Computed values

VTaN2 (Imm2) by GGA-PBE -> formation energy -1.1 eV per atom
Ni3Pd3FeMn (Pmmm) by GGA-PBEsol -> formation energy -0.1 eV per atom
Ni9Pt2Fe (Cmmm) by GGA-PBEsol (remark: doubtful: it includes the strain energy of another functional's geometry) -> formation energy -0.1 eV per atom
CdP2 (Pna21) by GGA-PBE -> formation energy -0.2 eV per atom
CdBe5S3Te3 (P3m1) by PET-OMAD-S (machine-learned potential) -> formation energy -0.5 eV per atom
PbCr2SnO6 (P4mm) by r2SCAN meta-GGA (remark: doubtful: it includes the strain energy of another functional's geometry) -> formation energy -1.7 eV per atom
cubic Sr2Si (Fm-3m) by r²SCAN+D3(BJ) -> formation energy -0.5 eV per atom; vs observed: Sr2Si (Pnma): formation enthalpy = -119.1 kJ/mol (powder, 298 K, Knudsen effusion mass spectrometry and weight loss)
AuAgBr2 (R-3m) by PET-OMat-S (machine-learned potential) -> formation energy -0.2 eV per atom
S3O4 (Pmmm) by PBE+D3(BJ) -> formation energy 0.0 eV per atom
FeCoB2 (I-4m2) by r2SCAN meta-GGA (remark: doubtful: it includes the strain energy of another functional's geometry) -> formation energy -0.3 eV per atom
Cu2MnZr (P4mm) by PET-OMat-S (machine-learned potential) -> formation energy 0.0 eV per atom
manganese pyrophosphate (C2/m), initially C2/m by DFT-LDA -> formation energy -2.2 eV per atom
ZrSiN2O (Cc) by revPBE (remark: doubtful: it includes the strain energy of another functional's geometry) -> formation energy -1.6 eV per atom
TiNbN2 (R-3m) by r2SCAN meta-GGA -> formation energy -1.6 eV per atom
BiMgLaSb (P4/nmm) by MACE-MPA-0 (machine-learned potential) -> formation energy -0.7 eV per atom
Sn4SSeTe2 (Pm) by r²SCAN+rVV10 -> formation energy -0.4 eV per atom
SnInAu (P3m1) by GGA-PBEsol (remark: doubtful: it includes the strain energy of another functional's geometry) -> formation energy -0.1 eV per atom
ZrHf2Lu (Pmm2) by GGA-PBEsol -> formation energy 0.0 eV per atom
MoLiCsS4 (F-43m) by GGA-PBE (remark: doubtful: it includes the strain energy of another functional's geometry) -> formation energy -0.8 eV per atom
ZrTaTi2Si4 (Cmmm) by GGA-PBEsol -> formation energy -0.5 eV per atom
Tl4Fe3CoO8 (P2) by PBE+U -> formation energy -1.2 eV per atom
ordered W0.5Mo0.5N (Cm) by GGA-PBEsol -> formation energy -0.5 eV per atom
spinel CuRh2S4 (Fd-3m) by SCAN (remark: doubtful: it includes the strain energy of another functional's geometry) -> formation energy -0.6 eV per atom
CuPtLi (Imma) by GGA-PBEsol -> formation energy -0.2 eV per atom
NaICl2 (R-3m) by GGA-PBE -> formation energy -1.0 eV per atom
Al2CuRu (P4/mmm) by r2SCAN meta-GGA (remark: doubtful: it includes the strain energy of another functional's geometry) -> formation energy -0.6 eV per atom
NaAuAs (P63/mmc) by PET-MAD-S 1.6 (machine-learned potential) -> formation energy -0.4 eV per atom
Ni3CoSi4 (R3) by optB88-vdW (remark: doubtful: it includes the strain energy of another functional's geometry) -> formation energy -0.3 eV per atom
tantalum pentoxide (I4/mmm) by GGA-PBEsol (remark: doubtful: it includes the strain energy of another functional's geometry) -> formation energy -2.7 eV per atom; vs observed: Ta2O5 (phase not stated): formation enthalpy = -488.8 kcal/mol (298 K, combustion calorimetry)
AlTa6SiC4 (P-6m2) by LAK (remark: doubtful: it includes the strain energy of another functional's geometry) -> formation energy -0.6 eV per atom
VMnO4 (Cmmm) by GGA-PBE (remark: doubtful: it includes the strain energy of another functional's geometry) -> formation energy -2.0 eV per atom
LaLuAl2O6 (Imm2) by WC -> formation energy -3.4 eV per atom